DFT results

At the DFT-r2SCAN level, LuZr4TiGe4 (space group P4/m) shows a bulk modulus B0 of 121 GPa.
According to DFT-r2SCAN, tetragonal LiCd₂GaS₄ (space group I4̄) ((001) biaxial strain, ε = +3%) has a calculated E_gap of 2.2 eV.
At the r²SCAN0 level, BaAu2SiS3Se (space group P1) shows a calculated E_gap of 2.7 eV.
According to DFT-PBEsol, monoclinic Si (silicon) (space group C2/m) has a cell volume per atom of 21 A^3/atom. Measurements on Si (Fd-3m) find a volume of 20.02 Å³/atom (diffraction).
According to PET-OMat-S (machine-learned potential), rhombohedral CeGa (space group R3̄m) has a cell volume per atom of 23 A^3/atom.
According to DFT-HSE06, orthorhombic Mg₃InTe₄ (space group Cmmm) (remark: doubtful: it includes the strain energy of another functional's geometry) has an E_form of -0.8 eV per atom.
At the MACE-MPA-0 (machine-learned potential) level, HfNb3Co8Al4 (space group Pm-3m) (remark: without LO-TO splitting) shows a highest Γ-point phonon frequency of 343 cm⁻¹.
According to PET-MAD-S 1.6 (machine-learned potential), Cu2In3Si2 (space group C2/m) has an E_form of 0.2 eV per atom.
According to EAM (force field), trigonal Mg₂Cu (space group P3̄m1) has a cell volume per atom of 19 A^3/atom. As measured, Mg2Cu (Fddd) has a volume of 18.22 Å³/atom (diffraction).
According to r²SCAN+D3(BJ), trigonal Ti₃VS₃Se₅ (space group P3m1) (uniaxial strain ε = -1.5% along [11̄00]) has a magnetization M of 0.1 μB per atom.
According to r²SCAN+D3(BJ), monoclinic TaSeS (space group Pm) has a mean density of states in a window of roughly ±0.4 eV centred on EF of 0.494 states/eV per atom.
According to optPBE-vdW, monoclinic RuGe (space group C2/m) has a calculated E_gap of 0.0 eV. In the lab, RuGe (B20 cubic, P213) shows a band gap of 0.15 eV (ceramic, electrical resistivity).